First-principles data

Formula & Space group & Method & Result & measured \\
\hline
Mo2CF2 & R-3m & r2SCAN+rVV10 & volume 11.5 Å³ per atom & - \\
SrPb3S4 & Pm-3m & r2SCAN with spin-orbit coupling & valley splitting of the valence edge in r2SCAN 0.000 meV & - \\
CaTiN2 & P4/nmm & hybrid DFT (HSE06) & volume 13.4 Å³ per atom & CaTiN2 (Pmmn): volume 13.41 Å³/atom (293 K, diffraction) \\
In3TaS4 & I-43m & DFT (PBE) & net magnetic moment 0.00 μB per atom & - \\
K2Mn3F6 & C2/m & r2SCAN+U & formation energy -2.37 eV per atom & - \\
Ra4BiAsO & P4/nmm & DFT (r2SCAN) & calculated band gap 0.94 eV & - \\
ilmenite-type NaMgCl3 & - & hybrid DFT (HSE06) & calculated band gap 6.78 eV & - \\
AgTe & Pbca & DFT (PBE) & volume 28.2 Å³ per atom & AgTe (Pnma): volume 25.74 Å³/atom (diffraction) \\